First-principles data

## Cr<sub>4</sub>Ir<sub>3</sub>Rh (space group I4/mmm, no. 139)
LAK results
electronic density of states near the Fermi level (within about 0.4 eV): 0.916 states/eV per atom

## open-framework silicon (Si24) (space group Cmcm, no. 63)
DFT-HSE06 results
distance from Si to its farthest first-shell neighbor: 2.375 Å

## ScBa<sub>2</sub>TaO<sub>6</sub> (space group Amm2, no. 38), on the lattice of ScPb2TaO6
DFT-r2SCAN results
avg. NN distance r<sub>NN</sub>: 2.138 Å
Ba-site bond length averaged over the 3 nearest neighbours: 2.776 Å

## Ti4C3N (space group Pm-3m)
DFT-PBEsol results
volume: 9.7 Å³/atom

## HfSnPtSeS<sub>5</sub> (space group P1, no. 1)
rVV10 results
bulk modulus K: 35 GPa

## BaMgZnSe<sub>3</sub> (space group Cmcm, no. 63)
rev-vdW-DF2 results
remark: doubtful: it includes the strain energy of another functional's geometry
E<sub>form</sub>: -1.36 eV atom⁻¹

## Mn<sub>4</sub>ZnAl (space group Cmmm, no. 65)
PET-OMat-S (machine-learned potential) results
E<sub>form</sub>: -0.14 eV atom⁻¹

## Mg<sub>4</sub>ZnSe<sub>5</sub> (space group I4/m, no. 87)
SevenNet-l3i5 (machine-learned potential) results
volume: 20.6 Å³/atom

## CaGe<sub>2</sub>Zn<sub>2</sub> (space group I4/mmm, no. 139)
vdW-DF2 results
calculated band-gap energy: 0.00 eV

## Ti3Cu (space group Fm-3m)
LAK results
remark: doubtful: the cells may be in different spin or electronic states, so their differences needn't come from the stated change
E<sub>form</sub>: 0.03 eV atom⁻¹

## MgZr2Rh (space group P4mm), at 1.5 GPa
MACE-MPA-0 (machine-learned potential) results
remark: without LO-TO splitting
maximum zone-center phonon frequency (no LO-TO splitting): 244 cm⁻¹

## Ga (space group Cmcm)
DFT (LDA) results
electronic density of states near the Fermi level (within about 0.2 eV): 0.337 states/eV per atom
average Fermi velocity: 14.42 10⁵ m/s

## Cd<sub>4</sub>BeS<sub>5</sub> (space group I-4m2, no. 119)
DFT-HSE06 results
calculated direct band gap: 2.381 eV

## In<sub>3</sub>GaO<sub>6</sub> (space group R3, no. 146)
DFT-r2SCAN results
crystal density: 7.125 g/cc
avg. NN distance r<sub>NN</sub>: 2.045 Å
lattice parameter a: 5.379 Å
lattice parameter c: 14.23 Å
O-site bond length averaged over the 4 nearest neighbours: 2.148 Å

## K<sub>2</sub>GaAlO<sub>4</sub> (space group P2/m, no. 10)
r2SCAN+rVV10 results
E<sub>form</sub>: -2.31 eV atom⁻¹

## CaRh<sub>3</sub>InGe (space group P-6m2, no. 187)
DFT-PBEsol results
E<sub>form</sub>: -0.49 eV atom⁻¹

## KInW2O8 (space group P-3m1)
PET-OMat-S (machine-learned potential) results
stiffness matrix element C44: 13.02 GPa
ν<sub>H</sub>: 0.261
polycrystalline longitudinal sound velocity: 3.369 km/s
polycrystalline shear wave velocity: 1.915 km/s
elastic Debye temperature θ<sub>D</sub>: 237.3 K

## Mg<sub>3</sub>Hf<sub>2</sub>TiIr<sub>3</sub>Al<sub>3</sub> (space group Imm2, no. 44), +1.5% biaxial strain in the (001) plane, other dimensions held
DFT-r2SCAN results
strain energy: 7.283 meV atom⁻¹
mean in-plane stress σ<sub>∥</sub> (positive = tensile): 4.729 GPa

## B3 magnesium oxide
AFQMC results
bulk modulus K: 132 GPa
experiment: MgO (Fm-3m): bulk modulus 163.1 GPa (experimental value quoted from Sinogeikin and Bass)

## kesterite CZTSe (space group I-4, no. 82)
DFT-r2SCAN results
remark: without LO-TO splitting
maximum zone-center phonon frequency (no LO-TO splitting): 225 cm⁻¹
experiment: highest zone-centre phonon 236 cm⁻¹ (powder, Raman)

## K<sub>2</sub>LaYTe<sub>4</sub> (space group P2/m, no. 10)
DFT-PBEsol results
polycrystalline shear wave velocity: 1.883 km/s
elastic Debye temperature θ<sub>D</sub>: 188.6 K

## AuAl (space group P6/mmm)
optB86b-vdW results
electronic density of states near the Fermi level (within about 0.2 eV): 0.364 states/eV per atom

## Sc2GeN (space group P63/mmc)
DFT-HSE06 results
stiffness matrix element C33: 268.5 GPa
stiffness matrix element C44: 95.36 GPa
ν<sub>H</sub>: 0.219
polycrystalline longitudinal sound velocity: 7.292 km/s
polycrystalline shear wave velocity: 4.372 km/s
elastic Debye temperature θ<sub>D</sub>: 580.7 K

## germanium tetrafluoride (GeF<sub>4</sub>) (space group I-43m, no. 217), at 4 GPa
PBEsol+D3 results
volume: 12.9 Å³/atom
experiment: GeF4 (I-43m) at ambient pressure: volume 16.50 Å³/atom (diffraction)

## silver aluminium selenide (AgAlSe<sub>2</sub>) (space group P-4m2, no. 115)
ωB97X results
calculated direct band gap: 6.290 eV
experiment: AgAlSe2 (I-42d): band gap 2.55 eV

## YTiN<sub>2</sub> (space group R-3m, no. 166), on the lattice of YHfN2
MS-PBEl results
electronic density of states near the Fermi level (within about 0.2 eV): 0.367 states/eV per atom
average Fermi velocity: 5.229 10⁵ m/s

## WRu<sub>2</sub>Zn (space group P4/mmm, no. 123)
DFT-r2SCAN results
crystal density: 13.28 g/cc
avg. NN distance r<sub>NN</sub>: 2.636 Å
lattice parameter a: 3.068 Å
lattice parameter c: 5.996 Å
Zn-site bond length averaged over the 8 nearest neighbours: 2.639 Å

## Au<sub>4</sub>PdIn (space group C2/m, no. 12)
PET-OMat-S (machine-learned potential) results
lowest optical phonon frequency at Γ (imaginary shown as negative): 53.32 cm⁻¹

## Bi<sub>2</sub>CrInO<sub>6</sub> (space group R3, no. 146)
SevenNet-l3i5 (machine-learned potential) results
isotropic shear modulus μ (Hill approximation): 42.72 GPa
E<sub>VRH</sub>: 113.1 GPa
stiffness matrix element C11: 191.9 GPa
stiffness matrix element C12: 116.0 GPa
stiffness matrix element C13: 64.15 GPa
stiffness matrix element C33: 131.9 GPa

## chalcopyrite AGSe (space group I-42d, no. 122)
DFT-r2SCAN results
volume: 24.9 Å³/atom
experiment: volume 24.42 Å³/atom (diffraction)

## CdMgSSe (space group Cm, no. 8)
DFT-PBEsol results
calculated band-gap energy: 1.62 eV

## Sc<sub>3</sub>Zn<sub>2</sub>Cd (space group P4/mmm, no. 123)
HSEsol results
electronic density of states near the Fermi level (within about 0.2 eV): 0.625 states/eV per atom